Simulation summary

When white tin (elemental tin) (uniaxially strained by -0.5% along [001]) is calculated with HSE06, the calculated band gap is 0.0 eV. Experimentally, unstrained Sn (I41/amd) has a band gap of 0 eV (a metal, no gap). We ran HSE06 on antifluorite dipotassium monoxide and found that its calculated band gap is 3.2 eV.